Simulation summary

crystal, symmetry, system, method, remark, computed band gap [eV], expt.
cubic Mg₂Si, No. 225, "-3.6% strain along [001], no Poisson relaxation", HSE, -, 0.3, unstrained Mg2Si (Fm-3m): band gap = 0.78 eV (optical indirect gap)
Zn3SSeTe, Imm2, -, HSE, -, 2.0, -
orthorhombic InAl₄As₃Bi₂, No. 44, using the InAl₄As₃Sb₂ cell parameters, HSE, -, 1.0, -
rhombohedral Lu₄Sr₃O₉, No. 155, using the Ba₃Lu₄O₉ cell parameters, HSE, -, 4.5, -
AlTi, Cmme, -, GGA-PBEsol, doubtful: it relaxed to a cell whose proportions differ from the given one's by over 8%, 0.0, "AlTi (P4/mmm): band gap = 0 eV (metallic, no gap)"
rhombohedral IrLa₂Ca, No. 166, -, r2SCAN+rVV10, -, 0.0, -
ScAl4N5, I-4m2, -, rVV10, -, 2.6, "Sc0.20Al0.80N (wurtzite, P63mc): band gap = 5.4 eV (film, optical absorption)"
orthorhombic GaV₂ZrN, No. 63, -, HSE, -, 0.0, -
PdNi2Sn4, R-3m, at 4 GPa, BLYP, -, 0.0, -
trigonal PtHf₂SSe₅, No. 156, -, LDA, -, 0.3, -
monoclinic TiHf₂SSe₅, No. 8, 3 GPa, r2SCAN+D3(BJ), doubtful: the gap is so narrow that the bands may be crossed or inverted, 0.0, -
tetragonal Sn₄RhRu, No. 97, -, GGA-PBEsol, -, 0.0, -